Computed values

Task: estimate the r2SCAN+rVV10 result for CsLi2BaPt2 (space group P4/nmm).
Answer: V/N 25.1 Å³ per atom

Task: estimate the r²SCAN result for triclinic La17GdO24ICl5 (space group P1, triclinic).
Answer: V/N 20.3 Å³ per atom

Task: estimate the r²SCAN result for Pd5Tl3 (space group Pbcm).
Answer: V/N 18.6 Å³ per atom

Task: estimate the r²SCAN result for rhombohedral RbNa2Cu3P2 (space group R-3m, rhombohedral).
Answer: V/N 20.3 Å³ per atom

Task: estimate the GGA-PBEsol result for tetragonal MgTi6Ru6Al2Bi2 (space group I-4m2, tetragonal).
Answer: V/N 18.1 Å³ per atom

Task: estimate the r²SCAN result for triclinic NdTbGaAlO6 (space group P-1, triclinic).
Answer: V/N 10.9 Å³ per atom

Task: estimate the r²SCAN result for hexagonal Tm2Fe2Br (space group P63/mmc, hexagonal).
Answer: V/N 20.8 Å³ per atom

Q: What does r²SCAN give for trigonal Zr2CCl2 (space group P-3m1, trigonal)?
A: The V/N is 19.0 Å³ per atom.

Task: estimate the r²SCAN result for monoclinic Na3LiNiSn4O12 (space group P2/m, monoclinic).
Answer: V/N 12.9 Å³ per atom

Task: estimate the r²SCAN result for hexagonal Mo2PS2 (space group P63/mmc, hexagonal).
Answer: V/N 17.4 Å³ per atom

Q: What does r²SCAN give for LiYTe2 (space group P-3m1)?
A: The V/N is 28.9 Å³ per atom.

Q: What does r²SCAN give for rhombohedral Y4AgSi3As2 (space group R-3m, rhombohedral)?
A: The V/N is 21.9 Å³ per atom.

Task: estimate the r²SCAN result for trigonal Cu4S3 (space group P-3m1, trigonal) (no spin).
Answer: V/N 17.7 Å³ per atom

Q: What does OFR2 give for cubic Fe2CoRu (space group Fm-3m, cubic)?
A: The V/N is 12.2 Å³ per atom.

Task: estimate the r²SCAN result for PtZr2N2 (space group P-3m1).
Answer: V/N 15.1 Å³ per atom

Task: estimate the r²SCAN result for hexagonal PaCo3 (space group P63/mmc, hexagonal).
Answer: V/N 13.7 Å³ per atom

Q: What does r²SCAN give for orthorhombic GeSiB6 (space group Imma, orthorhombic)?
A: The V/N is 10.4 Å³ per atom.

Q: What does r2SCAN+U give for orthorhombic Mn15O16 (space group Immm, orthorhombic)?
A: The V/N is 11.1 Å³ per atom.

Task: estimate the r²SCAN result for rhombohedral BaHf2TiN4 (space group R-3m, rhombohedral).
Answer: V/N 12.9 Å³ per atom

Task: estimate the r²SCAN result for Sc2OSe2 (space group C2/m).
Answer: V/N 20.3 Å³ per atom

Task: estimate the r²SCAN result for rhombohedral Ba2PF (space group R-3m, rhombohedral).
Answer: V/N 29.0 Å³ per atom

Task: estimate the r²SCAN result for hexagonal Mg4Zn3O7 (space group P63, hexagonal).
Answer: V/N 11.8 Å³ per atom

Task: estimate the HSE06 result for rhombohedral La7MgMn4Fe3O24 (space group R3, rhombohedral).
Answer: V/N 11.7 Å³ per atom

Task: estimate the r2SCAN+D4 result for orthorhombic BiCu2SbS4 (space group Pmn21, orthorhombic).
Answer: V/N 21.0 Å³ per atom

Task: estimate the revTPSS result for Co3Si (space group Fm-3m).
Answer: V/N 10.4 Å³ per atom

Q: What does r2SCAN+rVV10 give for Na4Ag2MnCl8 (space group Pmmm)?
A: The V/N is 22.4 Å³ per atom.

Task: estimate the r²SCAN result for orthorhombic Y3Si4 (space group Cmcm, orthorhombic).
Answer: V/N 20.6 Å³ per atom

Task: estimate the r2SCAN+U result for rhombohedral ScIrMo3O12 (space group R-3, rhombohedral).
Answer: V/N 18.3 Å³ per atom

Q: What does r²SCAN give for monoclinic Mn5O4 (space group Cm, monoclinic)?
A: The V/N is 11.5 Å³ per atom.

Task: estimate the r2SCAN+rVV10 result for hexagonal Sr2Ca3As3 (space group P63/mcm, hexagonal).
Answer: V/N 28.7 Å³ per atom

Task: estimate the r2SCAN+U+rVV10 result for monoclinic sodium cuprate(III) (space group C2/m, monoclinic).
Answer: V/N 11.1 Å³ per atom
In experiments on it, the volume is 11.45 Å³/atom (diffraction).

Q: What does r²SCAN give for cubic MnCo10B3 (space group Fm-3m, cubic)?
A: The V/N is 10.0 Å³ per atom.